{"formula": "Co2NiIn", "sg": "No. 139", "case": "-1.2% (001) biaxial strain", "xc": "GGA-PBE", "volume [Å³ per atom]": 13.1}
{"formula": "MgSnO2", "sg": "No. 6", "xc": "PET-MAD-S 1.6+D3(BJ) (machine-learned potential)", "volume [Å³ per atom]": 17.2}
{"formula": "Pb4Nb2O9", "sg": "No. 164", "xc": "GGA-PBE", "volume [Å³ per atom]": 16.4}
{"formula": "MnSeTe", "sg": "No. 14", "case": "ε_[001] = +1.2%, uniaxial", "xc": "PET-OMat-S (machine-learned potential)", "volume [Å³ per atom]": 19.2}
{"formula": "GaN", "sg": "No. 194", "xc": "GFN1-xTB (tight binding)", "volume [Å³ per atom]": 11.3, "experiment": "GaN (P63mc): volume = 11.52 Å³/atom (diffraction)"}
{"formula": "W2Mo2S7Se", "sg": "Pm", "case": "-1.6% biaxial strain in the (001) plane", "xc": "GFN1-xTB (tight binding)", "remark": "doubtful: it relaxed to a cell whose proportions differ from the given one's by over 8%", "volume [Å³ per atom]": 17.1}
{"formula": "Hf2Ti7", "sg": "No. 38", "case": "ε_[100] = +1%, uniaxial", "xc": "PET-OMat-S (machine-learned potential)", "volume [Å³ per atom]": 18.5}
{"formula": "TiMo", "sg": "R-3m", "xc": "GGA-PBEsol", "volume [Å³ per atom]": 15.7}
{"formula": "spinel CdCr2Se4", "sg": "No. 227", "case": "ε_[111] = -1%, uniaxial", "xc": "GGA-PBE", "volume [Å³ per atom]": 22.8, "experiment": "unstrained CdCr2Se4 (Fd-3m): volume = 22.12 Å³/atom (diffraction)"}
{"formula": "HfTi3Si3Ge", "sg": "No. 6", "xc": "GGA-PBE", "volume [Å³ per atom]": 16.0}
{"formula": "FeCoPtNi", "sg": "Pmm2", "case": "-1.6% uniaxial strain along [010]", "xc": "EAM (force field)", "volume [Å³ per atom]": 11.7}
{"formula": "rock-salt InN", "sg": "No. 225", "xc": "GGA-PBEsol", "volume [Å³ per atom]": 12.6, "experiment": "InN (P63mc): volume = 15.39 Å³/atom (diffraction)"}
{"formula": "Ni4GeSi3", "sg": "Cmc21", "xc": "GGA-PBE", "volume [Å³ per atom]": 12.6}
{"formula": "AlB3N2P2", "sg": "Pmm2", "xc": "PET-OMAD-S+D3(BJ) (machine-learned potential)", "volume [Å³ per atom]": 12.4}
{"formula": "Ta3NbC4", "sg": "No. 65", "xc": "GGA-PBE", "volume [Å³ per atom]": 11.1}
{"formula": "cubic SrTiO3", "sg": "Pm-3m", "case": "+0.75% biaxial strain in the (111) plane", "xc": "rigid-ion Morse (force field)", "volume [Å³ per atom]": 12.2, "experiment": "unstrained SrTiO3 (Pm-3m): volume = 11.91 Å³/atom (diffraction)"}